Simulation summary

## VNbN₂ (P3̄m1)
MACE-MPA-0 (machine-learned potential) results
cell volume per atom: 9.9 Å³/atom

## YSc₃AlN₅ (Imm2), (010) plane strained biaxially by +2.4%
r2SCAN results
cell volume per atom: 11.9 Å³/atom

## alpha-aluminum trihydride
PBEsol results
cell volume per atom: 8.0 Å³/atom
experiment: AlH3 (Pnnm): volume 9.52 Å³/atom (293 K, diffraction)

## LaCu₂Si₂ (I4/mmm)
PBE results
cell volume per atom: 17.2 Å³/atom

## AuCuHg₂Si₂ (F222), at a pressure of 15 GPa
SevenNet-l3i5 (machine-learned potential) results
cell volume per atom: 16.5 Å³/atom

## FePtNi₆ (P4/mmm), (110) plane strained biaxially by -0.5%
PBEsol results
cell volume per atom: 11.1 Å³/atom

## HgSiO₃ (C2/m), at a pressure of 4 GPa
PBE results
cell volume per atom: 11.7 Å³/atom

## rock-salt potassium iodide
SCAN results
cell volume per atom: 44.0 Å³/atom
experiment: volume 43.78 Å³/atom (diffraction)

## Sn3GeO4 (Cm)
rVV10 results
cell volume per atom: 17.9 Å³/atom

## ordered Ge₀.₅Si₂.₅N₄ (Pm), (010) plane strained biaxially by -1.2%
PBEsol results
cell volume per atom: 10.7 Å³/atom

## NbCrCSi (R3m), at a pressure of 6 GPa
PBE results
cell volume per atom: 12.2 Å³/atom

## MgSn₇O₈ (R3m)
SevenNet-l3i5+D3(BJ) (machine-learned potential) results
cell volume per atom: 18.7 Å³/atom